Computed values

intermetallic Mg3Pd4Al2 (P-3m1, No. 164) by optB86b-vdW => D(E) averaged from about 0.2 eV below to about 0.2 eV above E_F 0.358 states/eV per atom
TiSn3O8 (titanium tin oxide) (Immm, No. 71), +1% biaxial strain parallel to (001) by DFT (r2SCAN) => average volume per atom 11.9 A^3/atom
intermetallic Y3Cu3AlIn2 (Amm2, No. 38), Amm2 atomic arrangement with 33% mixed pairs by DFT (r2SCAN) => E_form -0.51 eV per atom
ordered Mg2Hf0.5Zr0.5FeRh4 (I4/mmm, No. 139) by DFT-PBEsol => unit-cell parameter a 6.167 Å, c lattice constant 12.41 Å, D_calc 9.160 g/cm³, average nearest-neighbor distance ⟨d_NN⟩ 2.655 Å
ordered ZrVSi0.5Ge0.5 (I4mm, No. 107) by PET-OMat-S (machine-learned potential) => E_form -0.71 eV per atom
intermetallic Mo2Fe3Ni4 (C2/m, No. 12) by SevenNet-l3i5 (machine-learned potential) => lowest zone-center optical phonon frequency (negative if imaginary) 79.47 cm-1
Ca2SbH (P4/nmm) by DFT-PBEsol => E_form -0.93 eV per atom
SrGeP2O8 (C2/m), +2.4% biaxial strain in the (001) plane by DFT (LDA) => calculated energy band gap 4.00 eV
Ag2CdSiSeTe3 (Cm, No. 8), Cm atomic arrangement with 50% mixed pairs by hybrid DFT (HSE06) => calculated energy band gap 1.12 eV
ordered Mg0.375Hg0.125Zn0.5Se (P3m1, No. 156) by WC (remark: doubtful: it includes the strain energy of another functional's geometry) => E_form -0.79 eV per atom
C18Br6 (Fdd2, No. 43), 1.5 GPa by r²SCAN+D3(BJ) => average volume per atom 17.5 A^3/atom; vs observed: C18Br6 (Fdd2) at ambient pressure: volume 19.28 Å³/atom (150 K, diffraction)
RuSi2 (ruthenium silicide) (P4/mmm, No. 123) by DFT (r2SCAN) => D(E) averaged from about 0.2 eV below to about 0.2 eV above E_F 0.268 states/eV per atom, mean Fermi velocity ⟨v_F⟩ 4.550 10⁵ m/s
SrRh2S6 (strontium rhodium sulfide) (P-31m, No. 162) by r²SCAN-L => D(E) averaged from about 0.2 eV below to about 0.2 eV above E_F 0.439 states/eV per atom
intermetallic Pd4AuCuSn2 (Pmmm, No. 47), -1.5% biaxial strain parallel to (001) by DFT (r2SCAN) (remark: without LO-TO splitting) => highest Γ-point phonon frequency 204 cm-1
FePd2Au (R-3m) by PBEsol+SOC => D(E) averaged from about 0.2 eV below to about 0.2 eV above E_F 0.662 states/eV per atom, maximum local spin moment 2.980 Bohr magnetons, highest atom-resolved orbital moment m_L in absolute value 0.081 Bohr magnetons
GePtS2Te2 (P-3m1, No. 164), at the lattice parameters of GeSnS2Te2 by DFT (r2SCAN) => D(E) averaged from about 0.2 eV below to about 0.2 eV above E_F 0.296 states/eV per atom
TaTi2S2Se4 (Cm), -0.5% biaxial strain in the (001) plane by r²SCAN+D3(BJ) => D(E) averaged from about 0.2 eV below to about 0.2 eV above E_F 0.412 states/eV per atom, E(ε) − E(0) 0.561 meV per atom, average in-plane stress (σ_xx + σ_yy)/2 (tensile > 0) -0.848 GPa
intermetallic TiNbRu2Co2 (Imm2, No. 44) by HSE12s => D(E) averaged from about 0.2 eV below to about 0.2 eV above E_F 0.669 states/eV per atom
lutecium (P63/mmc, No. 194), -0.75% [11-20] uniaxial strain by r²SCAN+rVV10 => D(E) averaged from about 0.2 eV below to about 0.2 eV above E_F 1.647 states/eV per atom, mean Fermi velocity ⟨v_F⟩ 3.039 10⁵ m/s
C5H4N2O3Se2 (P-1, No. 2) by r²SCAN+D3(BJ)-ATM => E_form -0.36 eV per atom
intermetallic ScZrNi4Al2 (P-6m2, No. 187) by HSEsol (remark: without LO-TO splitting) => highest Γ-point phonon frequency 361 cm-1
TiTa3Si2C6 (P3m1, No. 156) by hybrid DFT (HSE06) (remark: doubtful: it includes the strain energy of another functional's geometry) => E_form -0.07 eV per atom
Ca2ZnWO6 (calcium zinc tungsten oxide) (R3, No. 146) by DD-RSH-CAM => calculated direct band gap 5.793 eV
Ba2CoPO6 (Fm-3m), spins alternating (001) planes by DFT (r2SCAN) => calculated energy band gap 0.70 eV
FePO4 (I41/a), at 6 GPa by PBEsol+DMFT => largest long-lived d-shell local moment in the paramagnetic state 4.762 Bohr magnetons, instantaneous d-shell moment (maximum over sites) 4.784 Bohr magnetons
intermetallic Hf3FeRh2 (P4/mmm, No. 123), +1.2% biaxial strain parallel to (001) by DFT (r2SCAN) (remark: doubtful) => E(ε) − E(0) 2.223 meV per atom
HfCr2C2 (R-3m), on the lattice of HfW2C2 by DFT-PBEsol => average nearest-neighbor distance ⟨d_NN⟩ 2.066 Å, mean Cr-site bond distance (CN = 3) 1.998 Å
Pb3CdSe2Te2 (R-3m) by hybrid DFT (HSE06) => calculated energy band gap 1.04 eV
A15 Ti3Sb, -1.6% biaxial strain parallel to (001) by DFT (r2SCAN) => average volume per atom 17.3 A^3/atom; vs observed: unstrained Ti3Sb (Pm-3n): volume 17.76 Å³/atom (diffraction)
Cu4NiSi2S7 (C2, No. 5), 6 GPa by DFT-PBEsol => average volume per atom 16.1 A^3/atom; vs observed: Cu4NiSi2S7 (C2) at ambient pressure: volume 17.69 Å³/atom (diffraction)
intermetallic MnAu2Ag6 (P-1, No. 2) by SevenNet-l3i5 (machine-learned potential) => lowest zone-center optical phonon frequency (negative if imaginary) 60.98 cm-1
ordered Ge0.75Si0.25C (P-6m2, No. 187), -1% [11-20] uniaxial strain by r²SCAN+rVV10 => mean ε_trans 0.179 %